Simulation summary

AlIn₂P₂Sb (space group P3̄m1) by MS0 => volume per atom 21.3 Å³ per atom
IrSr₂Ge (space group R3m) by DFT-PBEsol => volume per atom 32.0 Å³ per atom
WC-type niobium nitride (space group P6̄m2), external pressure of 5 GPa by DFT-PBEsol => volume per atom 10.5 Å³ per atom; vs lab value: NbN (P-6m2) at ambient pressure: volume = 10.44 Å³/atom (diffraction)
TeBr₃ (space group Cm), external pressure of 2 GPa by HSE06+D3 => volume per atom 31.0 Å³ per atom